ringwoodite (magnesium orthosilicate) was studied in DFT (PBE), where its CBM effective mass equals 0.37 m0. hcp cadmium (shear strain of +4.5% between the [0001] and [11$\bar{2}$0] directions) was studied in PET-OMat-S (machine-learned potential), where its strain energy per atom equals 0.964 meV per atom and its shearing stress equals 0.257 GPa. hcp lanthanum in P6$_{3}$/mmc was studied in r2SCAN meta-GGA, where its mean density of states in a window of roughly ±0.2 eV centred on E$_{F}$ equals 1.684 states/eV per atom and its average v$_{F}$ equals 3.653 10⁵ m/s. Within DFT (PBE), Be$_{2}$SeS in P$\bar{4}$m2 is found to have a calculated band gap of 2.53 eV. rutile-type iridium oxide ((001) in-plane biaxial strain of -2.4%) was studied in MACE-MPA-0 (machine-learned potential), where its average volume per atom equals 10.8 Å³/atom. Experiment gives unstrained IrO2 (P42/mnm) a volume of 10.68 Å³/atom (diffraction). Within DFT (PBE), gold ((001) in-plane biaxial strain of -2%) is found to have an average volume per atom of 18.1 Å³/atom. Experiment gives unstrained Au (Fm-3m) a volume of 16.88 Å³/atom (293 K, diffraction). cubic cerium dioxide (+1% [111] uniaxial strain) was studied in HSE06 hybrid DFT, where its calculated band gap equals 3.58 eV. In experiments on unstrained CeO2 (Fm-3m), the band gap is 3.2 eV (bulk). Within rSCAN, gallium aluminum nitride (GaAlN$_{2}$) in R3m is found to have a hole effective mass m$_{h}$* harmonically averaged over directions of 0.523 m0. hafnium nickel germanide (HfNiGe) in F$\bar{4}$3m was studied in PET-OMat-S (machine-learned potential) (remark: doubtful), where its isotropic average of the lattice thermal conductivity tensor at 300 K equals 16.92 W m⁻¹ K⁻¹ and its mean κ$_{lat}$ of the monoisotopic crystal at T = 300 K equals 17.66 W m⁻¹ K⁻¹. antiperovskite Sc$_{3}$InN was studied in r2SCAN meta-GGA, where its mean density of states in a window of roughly ±0.2 eV centred on E$_{F}$ equals 0.476 states/eV per atom, its direction-averaged ω$_{p}$ equals 2.967 eV and its mean ρ$_{0}$ × λ over crystal directions equals 19.89 10⁻¹⁶ Ω m². magnesium oxide ((111) in-plane biaxial strain of -1%) was studied in DFT (PBEsol), where its strain energy per atom equals 2.563 meV per atom and its average of the two in-plane principal stresses (tension taken as positive) equals -4.132 GPa. rubidium potassium magnesium fluoride (RbKMg$_{2}$F$_{6}$) in Fm$\bar{3}$m was studied in DFT (PBE), where its CBM effective mass equals 0.50 m0. c-boron phosphide (under 5 GPa pressure) was studied in GW (G0W0@PBE), where its calculated band gap equals 1.93 eV. As measured, BP (zinc blende, F-43m) at ambient pressure has a band gap of 2.0 eV. Within DFT (PBE), hcp Zn in P63/mmc (-1.2% biaxial strain in the (0001) plane) (remark: doubtful: the average over energy may be far from the value at the Fermi level itself, and can even change the other way) is found to have a mean density of states in a window of roughly ±0.2 eV centred on E$_{F}$ of 0.199 states/eV per atom. Ga2PAs in P3m1 was studied in WC, where its calculated smallest direct gap equals 0.803 eV. In experiments on GaP0.5As0.5 (alloy, F-43m), the smallest direct gap is 2.04 eV (polycrystal, 1e+17 carriers per cm³, 300 K, electroreflectance). BeZnS2 in P3m1 (-1% uniaxial strain along [0001]) was studied in DFT (PBEsol), where its bulk modulus B$_{0}$ equals 88 GPa.